DFT results

According to AM05, a neutral K vacancy (site 2 of 2) in K3In2Br5 (I4/mmm) (30-atom cell, from the pure elements) (remark: doubtful: it includes the strain energy of another functional's geometry) has a ΔEf of 3.43 eV. At the r2SCAN level, EuPdGe3 (100) (I4mm) (4.4 Å thick film) shows a computed energy gap of 0.00 eV. At the GAM level, a neutral Sb interstitial in Ga6PAs2Sb3 (Cm) (36-atom cell, from the pure elements) (remark: doubtful: it includes the strain energy of another functional's geometry) shows a ΔEf of 4.01 eV. According to PBEsol, a Zn_Cu center in Cu6SnWSe8 (I-4m2) (1 in every 12 substituted) (remark: doubtful: the moment doesn't fit the electron count, so bands are partly filled on this k-mesh) has a net spin magnetic moment per cell of 0.701 μB and a highest spin moment of any atom of 0.306 μB. At the PBEsol level, LaScV2O8 (I-4m2) shows a mean high-frequency relative permittivity of 4.726, a n∞ (orientational average) of 2.174 and a birefringence n∥ − n⊥ relative to the optic axis of 0.236. According to LDA, Sn2WMo2S10 (Cm) (remark: doubtful: it includes the strain energy of another functional's geometry) has a formation energy of -0.67 eV per atom. At the r2SCAN level, La3TlC (Pm-3m) shows a density of states N(E) averaged over approximately EF ± 0.4 eV of 0.627 states/eV per atom. According to PBEsol+DMFT, a Nb_Ga center in Ga2Te5 (digallium pentatelluride) (I4/m) (with 25% niobium) has a maximum dynamically screened moment of a d shell in the paramagnetic state of 1.573 μB and an instantaneous d-shell moment (maximum over sites) of 2.182 μB. According to r2SCAN+D3(BJ), a neutral S vacancy (site 7 of 10) in ZrTi2Sn2S10 (P3m1) (45-atom cell) has a mean radial displacement of the defect's first coordination shell (positive outward) of 0.004 Å and a maximum atomic displacement in the host lattice of 0.700 Å. According to rev-vdW-DF2, a neutral Pd_Pt center in PtPd (P-6m2) (simulation box of 36 atoms) has a density of states N(E) averaged over approximately EF ± 0.4 eV of 1.752 states/eV per atom. According to PBEsol, Ti substituting for Al in Sr3Al2As4 (C2/c) (1 in 8) has a net spin magnetic moment per cell of 1 μB and a highest spin moment of any atom of 0.545 μB. According to PET-OMat-S (machine-learned potential), a neutral As-on-Ni antisite in CaNi2SiAs (I4mm) (25-atom cell, from the pure elements) has a ΔEf of 1.94 eV. According to PBEsol, a slab cut parallel to the (11-20) plane of Ti2O3 (titanium(III) oxide) (about 8 Å thick, with selenium in place of the outermost oxygen) has a vacuum work function of 4.70 eV. At the PBEsol level, Gd3Ag3SiGe2 (P-6) shows a theoretical density of 8.877 g/cm^3, a mean NN distance of 2.768 Å, a length of lattice vector a of 7.047 Å, a c-axis length of 4.213 Å, a mean separation ⟨d⟩ between silicon and its 9 closest neighbors of 2.871 Å and a mean separation ⟨d⟩ between germanium and its 9 closest neighbors of 2.858 Å. As measured, bulk BaTiSe3 (P31c) has a band gap of 0.2 eV (lowest absorption edge in polarised infrared transmission). According to PBEsol, the (11-20) surface of BaTiSe3 (barium titanium selenide) (P3m1) (9.0 Å thick film) has a computed direct band gap of 0.909 eV. According to r2SCAN, VAu3 (100) (P4/nmm) (9.3 Å thick film) has a mean NN distance of 2.629 Å, a slab thickness between the outermost nuclei of 7.917 Å and a min. internuclear distance of 2.196 Å. At the PET-OMat-S (machine-learned potential) level, SrAg3Ga2 (C2/m) shows a wavenumber of the lowest-lying optical phonon at the Brillouin zone centre (negative if imaginary) of 40.38 cm^-1. According to r2SCAN, the (100) surface of ZrTe2 (zirconium ditelluride) (C2/m) (9.5 Å thick film) has a computed energy gap of 0.00 eV. At the HSE12s level, Ba7Al4Ge9 (Fmm2) shows a density of states N(E) averaged over approximately EF ± 0.4 eV of 0.279 states/eV per atom. According to MACE-MPA-0 (machine-learned potential), a neutral v_In center (site 1 of 2) in InGa2PAs2 (P3m1) (36-atom cell, μi = μi(pure element)) has a ΔEf of 1.78 eV. According to r2SCAN, Bi substituting for Sb in La2CuSbS5 (Ima2) (1 in 4) has an energy of substitution of -0.04 eV. According to r2SCAN, a neutral In vacancy (next to 3 As and 1 P) in In2Ga2PAs3 (Pm) (32-atom cell, from the pure elements) has a ΔEf of 3.78 eV. At the LDA level, V9Te7Se (P1) (remark: doubtful: the cells may differ in a second way, such as a distortion that only some of them made, so their differences needn't come from the stated change) shows a density of states N(E) averaged over approximately EF ± 0.4 eV of 0.707 states/eV per atom. At the GAM level, NaTlO2 (101) (I41/amd) (8.5 Å thick film) shows an ionization energy of 4.73 eV.